Simulation summary

* trigonal Ni$_2$ZrLaGe$_2$ (space group P$\bar{3}$m1, no. 164): vdW-DF2 average volume per atom 20 Å3/atom
* trigonal ordered In$_{0.875}$Ga$_{0.125}$Se$_{0.625}$S$_{0.375}$ (space group P3m1, no. 156): HSE06+D3 average volume per atom 28 Å3/atom
* rock-salt YSb (space group Fm$\bar{3}$m, no. 225): DFT-LDA average volume per atom 28 Å3/atom [measured: volume = 29.28 Å³/atom (diffraction)]
* MgCd2Zn3S6 (space group P3m1), +1% biaxial strain in the (11-20) plane: r2SCAN meta-GGA average volume per atom 22 Å3/atom
* trigonal V$_4$Ti$_3$Nb$_2$ (space group P$\bar{3}$m1, no. 164), (0001) biaxial strain, ε = +1%: r²SCAN+SOC average volume per atom 16 Å3/atom
* In5Sn2 (space group C2/m): GGA-PBEsol average volume per atom 26 Å3/atom
* tetragonal SnCaS$_2$ (space group P4/nmm, no. 129), Pmn2₁ symmetry before optimization: vdW-DF-cx average volume per atom 24 Å3/atom
* monoclinic BeAs$_2$ (space group P2$_1$/c, no. 14), external pressure of 5 GPa: SevenNet-0+D3(BJ) (machine-learned potential) (remark: doubtful: it relaxed to a cell whose proportions differ from the given one's by over 8%) average volume per atom 17 Å3/atom
* NaSbS2 (space group C2/m), -1.5% biaxial strain in the (001) plane: GGA-PBEsol average volume per atom 22 Å3/atom [measured: unstrained NaSbS2 (P-1): volume = 23.95 Å³/atom (diffraction)]
* orthorhombic CO (space group Pnma, no. 62), external pressure of 1 GPa: r²SCAN+D3(BJ) average volume per atom 17 Å3/atom
* orthorhombic ordered Zr$_5$Cu$_2$In$_{0.5}$Ga$_{0.5}$ (space group Cmmm, no. 65), external pressure of 5 GPa: MACE-MPA-0 (machine-learned potential) average volume per atom 19 Å3/atom
* rhombohedral Mo$_2$PbIn$_2$O$_8$ (space group R$\bar{3}$m, no. 166): r2SCAN meta-GGA average volume per atom 17 Å3/atom